Computed values

Mg₄La₂PtZn (space group Amm2, #38) was studied in PET-OMAD-S (machine-learned potential), where its energy of formation equals -0.41 eV per atom.
Co4NiAg3 (space group R-3m) was studied in PET-OMat-S (machine-learned potential), where its energy of formation equals 0.40 eV per atom.
Mg2AgBr5 (space group Cmcm) was studied in optB88-vdW (remark: doubtful: it includes the strain energy of another functional's geometry), where its energy of formation equals -1.42 eV per atom.
Ti₂NiLi₅ (space group I4/mmm, #139) was studied in r2SCAN-L (remark: doubtful: it includes the strain energy of another functional's geometry), where its energy of formation equals 0.25 eV per atom.
Within GAM, Ca₂CrAs₃ (space group P1̄, #2) (remark: doubtful: it relaxed to a cell whose proportions differ from the given one's by over 8%) is found to have an energy of formation of -0.23 eV per atom.
Within HSE06, La₃Ir₇Pd₂ (space group R3̄m, #166) is found to have an energy of formation of -0.64 eV per atom.
PbVF₆ (space group R3̄m, #166) was studied in PBEsol, where its energy of formation equals -2.61 eV per atom.
Within LDA, ZrGeO₄ (space group R3̄m, #166) is found to have an energy of formation of -2.70 eV per atom.
Within SG4, Y₂Pt₆Al (space group C2/m, #12) is found to have an energy of formation of -1.01 eV per atom.
LiTiPt₆ (space group P4/mmm, #123) was studied in PET-OMat-S (machine-learned potential), where its energy of formation equals -0.68 eV per atom.
Within PBEsol, ZnSb₂SeSCl₂ (space group Cm, #8) is found to have an energy of formation of -0.51 eV per atom.
Cr₃C₂ (space group Cmcm, #63) was studied in r2SCAN (remark: doubtful: it includes the strain energy of another functional's geometry), where its energy of formation equals 0.06 eV per atom. Measurements on Cr3C2 (orthorhombic, Pnma) find a formation enthalpy of -88.8 kJ/mol (298 K).
LaZr₂Ru₂ (space group I4/mmm, #139) was studied in BEEF-vdW, where its energy of formation equals -0.34 eV per atom.
Within WC, HgCd4S2Te3 (space group R3m) (remark: doubtful: it includes the strain energy of another functional's geometry) is found to have an energy of formation of -0.36 eV per atom.
Within r2SCAN, Ba₆InBiSb (space group P6̄, #174) is found to have an energy of formation of -0.83 eV per atom.
RuNi₂Al₃ (space group P3̄m1, #164) was studied in rev-vdW-DF2 (remark: doubtful: it includes the strain energy of another functional's geometry), where its energy of formation equals -0.65 eV per atom.
NaF₂H (space group R3̄m, #166) was studied in r2SCAN, where its energy of formation equals -2.41 eV per atom. In experiments on it, the formation enthalpy is -906 kJ/mol (298 K).
Within GAM, BaYAs (space group I4/mmm, #139) is found to have an energy of formation of -0.51 eV per atom.
Within rev-vdW-DF2, Si4GeSSe9 (space group Cm) is found to have an energy of formation of -0.31 eV per atom.
Hg₅S₂Se₂Te (space group C2/m, #12) was studied in SOGGA (remark: doubtful: it includes the strain energy of another functional's geometry), where its energy of formation equals -0.06 eV per atom.
MoIrCo3Ni3 (space group P-4m2) was studied in HSE06 (remark: doubtful), where its energy of formation equals 0.00 eV per atom.
MnCo2Al (space group Pm-3m) was studied in r2SCAN+rVV10 (remark: doubtful: it includes the strain energy of another functional's geometry), where its energy of formation equals -0.35 eV per atom. As measured, MnCo2Al (alloy, Pm-3m) has a formation enthalpy of -0.2861 eV/atom (298 K, high-temperature direct synthesis calorimetry).
Within PBEsol, ZnTi₂O₄ (space group Cmcm, #63) is found to have an energy of formation of -2.53 eV per atom.
Within PBEsol, CaAuLi₃ (space group I4mm, #107) is found to have an energy of formation of -0.30 eV per atom.